We ran r2SCAN+SOC on the In5N2AsSb2(010) surface (space group Cm) (film thickness 6.0 Å) and found that its CBM depth below vacuum is 4.3 eV. We ran GGA-PBEsol on the wolframite-type NiWO4(110) surface (film thickness 7.1 Å) (remark: not the ground state) and found that its CBM depth below vacuum is 6.8 eV. When the BaAl2S4(100) surface (space group P4/nbm) (film thickness 11.5 Å) is calculated with GGA-PBEsol, the CBM depth below vacuum is 2.7 eV. We ran r²SCAN on the In4NP2As(010) surface (space group Cm) (film thickness 8.0 Å) and found that its CBM depth below vacuum is 4.3 eV. We ran HSE on the Cd5S2Se3(11-20) surface (space group R3m) (film thickness 8.5 Å) and found that its CBM depth below vacuum is 4.0 eV. We ran mBEEF on the (11-20) surface of KIrF6 (space group R-3m) (15.2 Å film) and found that its CBM depth below vacuum is 7.6 eV. We ran r2SCAN+rVV10 on the RbMnVCl6(11-20) surface (space group P312) (film thickness 12.6 Å) and found that its CBM depth below vacuum is 5.7 eV. We ran r²SCAN on the (10-10) surface of ScAg2InO4 (space group P-3m1) (8.4 Å film) and found that its CBM depth below vacuum is 4.3 eV. We ran GGA-PBEsol on the (11-20) surface of CsClF6 (space group R-3) (3.9 Å film) and found that its CBM depth below vacuum is 4.8 eV. When the (010) surface of CdTe (space group Pbca) (9.2 Å film) is calculated with WC, the CBM depth below vacuum is 3.7 eV. In the lab, CdTe (F-43m) shows an electron affinity of 4.28 eV. When a two-dimensional (2D) nanosheet of AsP (space group P21/m) (3-layer stack) is calculated with rVV10, the CBM depth below vacuum is 4.6 eV. We ran HSE on the Cs2BaSn2S4(010) surface (space group C2/m) (film thickness 4.1 Å) and found that its CBM depth below vacuum is 2.3 eV. We ran LDA on the (100) surface of NaO2Cl (space group C2/c) (5.8 Å film) and found that its CBM depth below vacuum is 2.3 eV. We ran HSEsol on the (001) surface of CsZnBr3 (space group C2/m) (11.6 Å film) and found that its CBM depth below vacuum is 2.1 eV. We ran HSE12 on a two-dimensional (2D) nanosheet of PbI2 (space group P3m1) (2-layer stack) and found that its CBM depth below vacuum is 3.6 eV. When the (010) surface of CsOsNO3 (space group Pnma) (10.9 Å film) is calculated with HSE, the CBM depth below vacuum is 3.6 eV. We ran r²SCAN on the PbS2(010) surface (space group Pnnm) (film thickness 10.5 Å) and found that its CBM depth below vacuum is 3.4 eV. We ran GGA-PBEsol on the AgP3O8(110) surface (space group C2/m) (film thickness 12.3 Å) and found that its CBM depth below vacuum is 4.0 eV. When the BaSnNb2O8(100) surface (space group C2/m) (film thickness 9.0 Å) is calculated with r²SCAN, the CBM depth below vacuum is 4.3 eV. We ran TASK on a (001) film of NaP (about 10 Å thick, with Li for the outermost Na) and found that its CBM depth below vacuum is 1.1 eV. We ran HSE on a (001)-oriented slab of CaMgF4 (thickness ≈ 8 Å, indices referred to the ordered cell, Br substituted for the outermost F) and found that its CBM depth below vacuum is 2.1 eV. We ran HSE on the (110) surface of La3NPBi (space group P21/m) (7.7 Å film) and found that its CBM depth below vacuum is 2.8 eV. When V_S (q = 0) in a sheet of Hf2TiS6 (calculated in a cell of 36 atoms) is calculated with r²SCAN, the CBM depth below vacuum is 5.4 eV. When the (101) surface of Rb2VCl4Br2 (space group I4/mmm) (11.5 Å film) is calculated with HSE, the CBM depth below vacuum is 5.0 eV. We ran GGA-PBEsol on the (100) surface of MgZn5O6 (space group C2/m) (12.8 Å film) and found that its CBM depth below vacuum is 4.1 eV. We ran HISS on the Ba2MgP2(100) surface (space group Cmc21) (film thickness 8.9 Å) and found that its CBM depth below vacuum is 2.3 eV. We ran vdW-DF2 on the Cd5SSe4(100) surface (space group I-4) (film thickness 14.3 Å) and found that its CBM depth below vacuum is 5.2 eV. When the Ca2CdSb2(010) surface (space group Pnma) (film thickness 9.2 Å) is calculated with HSE03, the CBM depth below vacuum is 3.3 eV. When the Cs2TlRuF6(110) surface (space group Fm-3m) (film thickness 6.5 Å) is calculated with HSE, the CBM depth below vacuum is 2.3 eV. When a two-dimensional (2D) nanosheet of Sr2CaI6 (space group C2/m) (2-layer stack) is calculated with HISS, the CBM depth below vacuum is 2.4 eV. We ran HSE12 on the (110) surface of BaCd2 (space group Imma) (4.4 Å film) (remark: doubtful) and found that its CBM depth below vacuum is 2.4 eV. We ran r2SCAN+rVV10 on the LaYO2Te(100) surface (space group I4mm) (film thickness 8.0 Å) and found that its CBM depth below vacuum is 1.3 eV.